DFT results

[DFT (PBEsol)] Be3Zn3P4 in Pmm2, (114) surface: γ_surf = 0.65 J/m²
[r²SCAN+U] pyrolusite (manganese(IV) oxide): V/N = 9.2 Å3/atom [experiment: volume = 9.30 Å³/atom (diffraction)]
[DFT (r2SCAN)] La3FeTl in No. 194: ρ = 7.73 g cm⁻³, energy above the convex hull of competing phases = 113 meV atom⁻¹, E_coh = 3.85 eV per atom, total DOS at the Fermi energy = 0.58 per eV per atom
[GW (G0W0@HSE06)] Cs(N2O3)(NO3) in No. 1: calculated band gap = 5.69 eV
[hybrid DFT (HSE06)] K9SrMo5ReO24 in No. 1: enthalpy of formation = -2.13 eV per atom
[r²SCAN+rVV10] Mg5CrAs4 in No. 14: ρ = 3.82 g cm⁻³, energy above the convex hull of competing phases = 103 meV atom⁻¹, E_coh = 3.11 eV per atom
[r²SCAN+U] K2NiAlO4 in I-4: enthalpy of formation = -2.00 eV per atom
[r²SCAN+rVV10] C3Sb5As in No. 147: enthalpy of formation = 0.01 eV per atom